YLuO3 in R32
functional: HSE06@PBE
computed Eg^dir: 6.224 eV

Sr2TiSnO6 in P4/mmm
functional: GW (G₀W₀@PBE)
computed Eg^dir: 4.764 eV

InAl2N3 in P63mc
functional: DFT (r2SCAN)
computed Eg^dir: 1.720 eV

CaPbTi2O6 in Pmm2
functional: hybrid DFT (HSE06)
computed Eg^dir: 4.096 eV

silicon carbide in P3m1
functional: DFT (r2SCAN)
computed Eg^dir: 3.317 eV
lab value: SiC (3C, F-43m): smallest direct gap = 6.0 eV (298 K)

TaNbO5 in P21/m
functional: DFT (PBE)
computed Eg^dir: 2.913 eV

AlB5As6 in Amm2
functional: PBE+D3(BJ)
computed Eg^dir: 0.678 eV

cubic tungsten trioxide, -1.5% uniaxial strain along [110], other dimensions held
functional: DFT (PBE)
computed Eg^dir: 1.724 eV
lab value: unstrained WO3 (P21/c): smallest direct gap = 3.5 eV (direct optical gap, photoelectrochemical)

GaB5N6 in P-62m
functional: DFT (LDA)
computed Eg^dir: 3.738 eV

h-boron nitride, -1.2% biaxial strain in the (0001) plane
functional: GW (G₀W₀@PBE)
computed Eg^dir: 5.320 eV
lab value: BN (hexagonal (layered), P63/mmc): smallest direct gap = 6.42 eV (film, 300 K, photocurrent excitation spectroscopy)

ordered BaZr0.5Ti0.5O3 in P4mm, at 6 GPa
functional: B3LYP
computed Eg^dir: 4.391 eV

beta-quartz silica, +2.4% biaxial strain in the (0001) plane
functional: PBE0@PBE
computed Eg^dir: 8.364 eV
lab value: unstrained SiO2 (P42/mnm): optical gap = 8.75 eV (single crystal, 290 K, optical absorption threshold)